First-principles data

crystal; space group; method; remark; result; experimental value
Ba3ThSe7; Imm2; vdW-DF2; -; "lattice parameter a 6.013 Å; unit-cell edge length b 12.891 Å; c-axis lattice parameter 9.859 Å"; -
Sr2InNbO6; P21/c; PBE+D3; -; electronic dielectric constant 4.72; -
tetragonal TiAu2; I4/mmm, tetragonal; r²SCAN; -; cohesive energy per atom 4.30 eV atom⁻¹; -
Sr; Fm-3m; rev-vdW-DF2; -; "elastic stiffness c33 15.3 GPa; elastic stiffness c44 15.3 GPa; elastic stiffness c66 15.3 GPa"; C44 = 9.9 GPa (from measured phonon spectra)
nitinol austenite; -; revPBE; -; cell volume per atom 13.9 Å^3/atom; TiNi (P21/m): volume = 13.70 Å³/atom (diffraction)
spinel cadmium chromium selenide; -; PBEsol+U; on the crystal relaxed again in that, with a U of 2.8 eV on Cr; electronic dielectric constant 11.9; electronic permittivity = 11.3 (spinel, 80 K)
orthorhombic VAu2; Cmcm, orthorhombic; PBE0; in its own antiferromagnetic order; net magnetic moment μ 0.00 μB per atom; -
m-lanthanum vanadate; -; r2SCAN0; -; cell volume per atom 13.7 Å^3/atom; volume = 13.90 Å³/atom (293 K, diffraction)
hexagonal Laves phase HfAl2; -; LDA; -; cell volume per atom 16.5 Å^3/atom; -
α-bismuth triborate; C2, monoclinic; r²SCAN; -; "elastic stiffness c33 132 GPa; elastic stiffness c44 14.4 GPa; elastic stiffness c66 72.8 GPa"; -
triclinic tetratitanium heptoxide (Ti4O7); P-1, triclinic; revPBE; -; cell volume per atom 11.0 Å^3/atom; volume = 10.57 Å³/atom (diffraction)
monazite neodymium phosphate; -; r2SCAN+D4; -; static dielectric constant 10.6; static permittivity = 10.3 (ceramic, microwave frequency)